Computed values

r2SCAN gives monoclinic KLa6Hf10Se6S20 in C2/m an atomic volume of 25.2 Å³ per atom.

r2SCAN gives kappa-Co3AlC a maximum on-site magnetic moment of 0.99 μB, a saturation magnetisation μ_0M_s of 0.65 T, an abs(P(E_F)) of 5 % and a lowest energy among non-FM spin configurations, referenced to FM of 19 meV per magnetic atom.

r2SCAN predicts that monoclinic GdTaO4 in P21/c has a maximum on-site magnetic moment of 6.85 μB, a saturation magnetisation μ_0M_s of 0.00 T and a lowest energy among non-FM spin configurations, referenced to FM of -1 meV per magnetic atom. As measured, GdTaO4 (C2/c) has a saturation moment per atom of 1.147 μB (powder, saturating magnetisation at 2 K and 9 T).

r2SCAN gives a (011)-oriented surface of triclinic Na4Ag4GaAl7O16 in P1 (remark: may be polar) an E_surf of 1.14 J m⁻².

r2SCAN predicts that H in an interstitial position in monoclinic Pd6Sn5 in C2/c has a H binding energy (one added atom) of -0.55 eV, a relaxation volume of one H interstitial of 2.5 Å³ and a net spin moment change of the simulation cell after inserting one hydrogen atom of 0.00 μB.

r2SCAN+rVV10 predicts that rhombohedral ScGeSe3 in R-3 has a formation energy per atom of -1.11 eV per atom.

r2SCAN gives a (001)-oriented surface of monoclinic Hf9Ti3Os8Pd8 in C2/m a WF of 4.80 eV.

r2SCANh gives rhombohedral Ga26PbGeAs26 in R3m a net magnetization of 0.00 Bohr magnetons per atom.

DD-r2SCANH predicts that CaB2O2(OH)4 in C2/c has a DD-r2SCANH minimum direct gap minus fundamental gap of 0.17 eV.

HSE06 without dispersion (on r2SCAN+rVV10's structures) predicts that TaHS2 in P-62c (scheme: MBD-FI, parts: layers) has an E_exf (HSE06, no dispersion) of -2.8 meV Å⁻².

r2SCAN+rVV10 gives MgB7 in Cmmm a mass density of 2.47 g/cm3, an E_hull (compound itself excluded from the hull) of 180 meV per atom and a cohesive energy of the solid of 5.72 eV per atom. Experiment gives MgB7 (MgAlB14 type, Imma) a density of 2.59 g/cm³ (powder).

r2SCAN+rVV10 gives tetragonal Th5Ni2Sb4Te4 in I-4 a formation energy per atom of -1.08 eV per atom.

HSE06 gives orthorhombic CsKAl6O4N4 in C222 a theoretical E_gap of 5.15 eV.

r2SCAN predicts that a (10-1)-oriented surface of monoclinic La23TcO25(O2)11F in Pm (remark: perhaps lowered by a distortion) has an E_surf of 0.64 J m⁻².

r2SCAN gives hexagonal PrNi5 in P6/mmm an atomic volume of 13.9 Å³ per atom. Experimentally, PrNi5 (P6/mmm) has a volume of 14.17 Å³/atom (diffraction).

r2SCAN+rVV10 gives Ac2AsP in R-3m a mass density of 7.25 g/cm3, an E_hull (compound itself excluded from the hull) of 2 meV per atom and a cohesive energy of the solid of 5.33 eV per atom.